Simulation summary

| crystal | space group | case | functional | remark | result | measured |
|---|---|---|---|---|---|---|
| CaPbTe2 | I41/amd | - | r²SCAN+rVV10 | - | mass density 6.27 g/cc; energy relative to competing phases 13 meV atom⁻¹; E_coh 3.78 eV atom⁻¹ | - |
| Ta2Bi2CaO9 | Cmc21 | - | r²SCAN | - | mass density 8.55 g/cc; energy relative to competing phases -25 meV atom⁻¹; E_coh 6.04 eV atom⁻¹ | - |
| ZrSiO4 | I41/amd | - | r²SCAN | - | lattice contribution to the thermal conductivity at room temperature, maximized over direction (Boltzmann equation, r2SCAN functional) 24.16 W m-1 K-1 | - |
| V2Zn2CuO8 | P-1 | - | r²SCAN+U | - | mass density 4.46 g/cc; energy relative to competing phases 0 meV atom⁻¹ | - |
| pyrite-type ZnSe2 | - | gap: HSE06, wavelength: 589, thickness: 500 | r²SCAN with independent particles and HSE06's gap, where absorption reaches 1 per μm | by direct transitions alone, 0.47 eV above the indirect gap | optical absorption edge taken at α = 1 μm⁻¹ 2.14 eV | - |
| Zn2Zr | P63/mmc | - | r²SCAN | - | net spin moment 0.4 μB per atom | Zn2Zr (Fd-3m): saturation moment per atom 0.04 μB (ground state) |
| Zr2Ge(321) slab | I4/mcm | - | GGA-PBEsol | - | surface energy γ 2.2 J m-2 | - |
| zinc-blende GaP | - | - | B3LYP | - | calculated direct gap Eg^dir 2.58 eV; calculated band gap with SOC 2.54 eV; mass density 3.95 g/cc; energy relative to competing phases -519 meV atom⁻¹ | smallest direct gap 2.78 eV (E0 end point of the alloy series), band gap 2.35 eV, density 4130 kg/m³ (cubic -43m) |
| Sc4SiN3(10-10) slab | P63/mmc | - | r²SCAN | - | work function 2.8 eV | - |
| ordered Mg0.2Zn0.8Te | P3m1 | - | AMSET without the carriers' screening of phonons (r²SCAN's bands fitted to HSE06's, with spin-orbit coupling) | - | ratio of the maximum n-type power factor along the best axis to the worst-axis power factor at the same carrier concentration (AMSET, 900 K) 40.4; AMSET power factor at 900 K and optimal electron doping along the most favourable axis 21.2 μW/(cm K²); electron conductivity σn at 900 K (10¹⁹ electrons/cm³, AMSET) 104 S/cm; μn from AMSET at 900 K and 10¹⁹ electrons/cm³ 65 cm²/(V s) | - |
| In3AsTe6 | P-1 | - | HSE06 with spin-orbit coupling where it matters, at 300 K | - | conduction-band DOS effective mass from HSE06 0.56 m₀ | - |
| V2ZnBaO7 | P21/c | - | r²SCAN+U | - | formation enthalpy -2.6 eV atom⁻¹ | - |
| ErBO3 | C2/c | (010) surface | r²SCAN+rVV10 | 4f levels left out | ionisation energy 6.5 eV | - |
| CdAg2SiTe4 | I-4 | - | r²SCAN | - | modulus of rigidity 14 GPa; Young's modulus 39 GPa | - |
| AuK2Sb | Cmcm | - | r²SCAN | - | incompressibility 19 GPa | - |
| Co4Mn3Si | I4/mmm | - | r²SCAN | - | minimum plasma energy ħω_p over all directions 2.78 eV; plasma frequency maximized over polarization directions 2.94 eV; a-axis plasma frequency 2.78 eV; b-axis plasma energy ħω_p 2.78 eV; c-axis plasma frequency 2.94 eV; √⟨v_F²⟩ 2.47 10⁵ m/s | - |